DFT results

## tetragonal NbN (No. 109)
SevenNet-0 (machine-learned potential) results
K0: 310 GPa
observed: NbN (hexagonal epsilon, P63/mmc): bulk modulus 373 GPa (ceramic, 300 K, ultrasonic measurements)

## CoNi2Al3 (P21/m)
PET-OMat-S (machine-learned potential) results
K0: 161 GPa

## monoclinic Cd4SeS2Te (No. 6)
PET-OMat-S (machine-learned potential) results
K0: 45 GPa

## HfNbCN (P3m1)
MACE-MPA-0 (machine-learned potential) results
K0: 270 GPa

## RbKW2O6 (Fm-3m)
PET-OMAD-S (machine-learned potential) results
K0: 207 GPa

## orthorhombic TiWAl4 (No. 38)
SevenNet-l3i5 (machine-learned potential) results
K0: 129 GPa

## TlGaSSe (P3m1)
PBE+D3(BJ) results
K0: 29 GPa

## monoclinic Li2Na5AgO4 (No. 12)
PBE results
K0: 41 GPa

## Cd5HgS3Se3 (Pm)
Stillinger-Weber (force field) results
K0: 58 GPa

## monoclinic NaLaCd4P4 (No. 10)
SevenNet-0 (machine-learned potential) results
K0: 54 GPa

## trigonal Ca2SbCl (No. 156)
PET-MAD-S 1.6 (machine-learned potential) results
K0: 29 GPa

## orthorhombic ScTi2N3 (No. 71)
PET-OMAD-S (machine-learned potential) results
K0: 225 GPa